| compound | space group | case | theory | remark | result | measured |
|---|---|---|---|---|---|---|
| TaGe | F-43m | - | PBE | - | atomic volume 25.1 A^3/atom | - |
| Au5HCl4 | I4/mmm | on the lattice of Au5HBr4 | rVV10 | - | calculated E_gap 0.31 eV | - |
| Sn3MgO4 | Pm | under 2 GPa pressure | PBE | - | direction-averaged hole mass mh (harmonic mean) 1.713 m₀ | - |
| ordered Ge0.125Si0.875 | Pm | - | PET-OMat-S (machine-learned potential) | - | lowest optical phonon frequency at Γ (imaginary shown as negative) 89.21 cm^-1 | - |
| wurtzite indium mononitride | P6_3mc | - | SCAN | doubtful: the gap is so narrow that the bands may be crossed or inverted | calculated E_gap 0.12 eV | band gap = 0.68 eV (300 K, direct) |
| Sn2GeC | P-4m2 | - | rSCAN | doubtful | density of states N(E) averaged over approximately EF ± 0.2 eV 0.093 states/eV per atom | - |
| γ-trisilicon tetranitride | - | under 16 GPa pressure | GFN1-xTB (tight binding) | - | effective mass of electrons 1.10 m₀ | Si3N4 (amorphous): electron mass = 0.5 m_e (film, approximate value) |
| HfNb3O8 | C222 | - | PBE | doubtful | density of states N(E) averaged over approximately EF ± 0.4 eV 0.390 states/eV per atom | - |
| cubic antiperovskite Na3OI | - | under biaxial strain of +2.4% in the (001) plane, other dimensions fixed | RPBE | - | total energy per atom referenced to zero strain 4.431 meV atom⁻¹; ⟨σ∥⟩ (tension positive) 1.260 GPa | - |
| Hf2CuLaO6 | P4/mmm | - | PBE | - | bulk modulus B0 167 GPa | - |
| ordered Ge0.5Sn0.5SSe | - | freestanding sheet, isotropic in-plane strain of -1.2% | HSE06 | - | calculated lowest direct band-gap energy E_dir 1.062 eV | - |
| Mo3TiCN3 | P3m1 | - | PBEsol | - | density of states N(E) averaged over approximately EF ± 0.2 eV 0.306 states/eV per atom | - |
| Sc4N3F3 | C2 | uniaxial strain ∥ [100]: +1% | PBEsol | - | calculated E_gap 1.80 eV | - |
| orthorhombic CaCl2 | Pnnm | +1% biaxial strain in the (100) plane | PBEsol | - | lattice parameter a 6.103 Å; length of lattice vector b 6.466 Å; unit cell dimension c 4.167 Å; density 2.242 g/cm3; average nearest-neighbor distance ⟨dNN⟩ 2.724 Å; shortest Cl–X distance (X in the first shell) 2.724 Å | CaCl2 (Pnnm): a = 6.24, c = 4.2 Å (on the paper's own axes); unstrained CaCl2 (hydrophilite, Pnnm): density = 2.152 g/cm³ (given as specific gravity) |
| cubic double perovskite GaSr2SbO6 | - | - | PET-OMat-S+D3(BJ) (machine-learned potential) | - | atomic volume 12.5 A^3/atom | - |
| Mo2WNbS8 | P3m1 | +2% (0001) biaxial strain | PBE+D3(BJ) | - | atomic volume 18.2 A^3/atom | - |
| PbSnSeTe | Pmn2_1 | under 1.5 GPa pressure | B3LYP | - | calculated lowest direct band-gap energy E_dir 1.510 eV | - |
| bcc elemental iron | - | - | SevenNet-l3i5 (machine-learned potential) | - | atomic volume 11.5 A^3/atom | volume = 11.64 Å³/atom (10 K, diffraction) |
| MnCuSb | I-4m2 | - | r2SCAN | doubtful: it includes the strain energy of another functional's geometry | formation enthalpy -0.13 eV per atom | - |
| CuAu-ordered AISe | - | - | r²SCAN+rVV10 | - | formation enthalpy -0.49 eV per atom | AgInSe2 (I-42d): formation enthalpy = -241.8 kJ/mol |
| Sc2Lu2Si3 | P-6m2 | under 8 GPa pressure | PBEsol | - | atomic volume 22.2 A^3/atom | - |
| CsKCl2 | R-3m | at 2 GPa | PBE | - | atomic volume 34.1 A^3/atom | - |
| B2 PdMn | - | - | PBE | - | density 8.938 g/cm3; average nearest-neighbor distance ⟨dNN⟩ 2.690 Å; lattice parameter a 3.106 Å; mean Pd-site bond distance (CN = 8) 2.690 Å | a = 3.15 Å (diffraction) |
| ordered ZnGa0.5Al1.5O4 | Cm | - | PBE | - | mean Ga-site bond distance (CN = 6) 2.070 Å | - |